crystal	symmetry	case	theory	remark	result	measured
In3AlO6	R3	+0.8% biaxial strain in the (0001) plane	DFT (PBEsol)	-	theoretical band gap 1.6 eV	-
BP	-	2D sheet	DFT (PBE)	-	mean in-plane Young's modulus of the sheet 135.2 N/m	-
MgZnNI	R3m	-	r2SCAN meta-GGA	-	formation energy -0.4 eV/atom	-
NiIBr	-	2D sheet, biaxial strain ε∥ = +2%	DFT (PBEsol)	-	net magnetic moment 0.7 μB/atom	-
Ta2Co3P	P63/mmc	-	DFT (PBE)	-	net magnetic moment 0.0 μB/atom	-
MgSnSi2O7	C2	shear strain of +2.25% between the [001] and [010] directions	rigid-ion Morse (force field)	-	energy relative to the unstrained cell 1.581 meV/atom; shear stress 2.068 GPa	-
MoC	P6_3/mmc	at 10 GPa	DFT (PBE)	-	volume 10 Å³/atom	-
MoTe2	-	2D sheet	DFT (PBE)	-	mean electron effective mass 0.56 m_e	-
Se3Cl2	P2_1/c	uniaxial [100] strain of +2.4%	SCAN	-	theoretical band gap 1.9 eV	-
ordered Ge0.25Si0.75	P-4m2	+3.6% isotropic strain within the (100) plane	DFT (PBE)	without LO-TO splitting	highest zone-center phonon frequency 460 cm-1	Ge0.25Si0.75 (diamond-type random alloy, Fd-3m): highest zone-centre phonon 502 cm⁻¹ (film, 300 K, Raman scattering)
In3AlP3As	P3m1	-	r2SCAN meta-GGA	-	hole mass (harmonic mean over directions) 0.220 m_e	-
ordered W0.75Mo0.25S2	Pmm2	-1.5% isotropic strain within the (010) plane	PBE+D3(BJ)	-	hole mass (harmonic mean over directions) 0.725 m_e; energy relative to the unstrained cell 7.772 meV/atom; mean in-plane stress, positive in tension -4.728 GPa	-